Computed values

With HSE06, we obtain for a nanosheet of MoW2Ti2S10 a conduction band minimum below the vacuum level of 6.04 eV.

Calculations on SiSn (Cm) with PBE yield an a-axis length of 10.34 Å, a unit cell dimension b of 10.91 Å, a lattice parameter c of 3.136 Å, a calculated density of 5.511 g/cm³, a mean nearest-neighbour distance of 2.642 Å and a conventional unit-cell parameter β of 90.47 deg.

With PET-OMat-S (machine-learned potential), we obtain for LiAgPd2 (Fm-3m) a G_VRH of 14.52 GPa, a VRH-averaged elastic modulus E of 41.48 GPa, an elastic stiffness constant C11 of 97.98 GPa, an elastic stiffness constant C12 of 95.28 GPa, an elastic stiffness constant C44 of 42.14 GPa and a Poisson's ratio (Hill) of 0.428.

Calculations on HgZnSeTe (R3m) (+2.4% biaxial strain in the (0001) plane, other dimensions held) with Stillinger-Weber (force field) (remark: without LO-TO splitting) yield a maximum zone-center phonon frequency (no LO-TO splitting) of 280 cm^-1.

As measured, ZnSe (F-43m) has a shear modulus of 28.9 GPa (polycrystal, ultrasonic pulse-echo overlap) and a Young's modulus of 70.3 GPa (polycrystal, CVD). With PBE, we obtain for wurtzite ZnSe (P63mc) a G_VRH of 26.43 GPa, a VRH-averaged elastic modulus E of 68.60 GPa, an elastic stiffness constant C11 of 93.93 GPa, an elastic stiffness constant C12 of 42.30 GPa and an elastic stiffness constant C13 of 31.37 GPa.

With HSE06@PBE, we obtain for SnGeSi2O8 (Imm2) (+2.4% biaxial strain in the (100) plane) a calculated energy gap of 3.97 eV.

Calculations on Mo6LuS8 (R-3) (-1.2% biaxial strain in the (0001) plane) with PET-OMat-S (machine-learned potential) yield an atomic volume of 17.6 A^3/atom.

With PBEsol, we obtain for sodium orthostannate (P-1) (-1.5% uniaxial strain along [001]) a strain energy per atom of 0.561 meV per atom and a uniaxial stress (tension positive) of -0.799 GPa.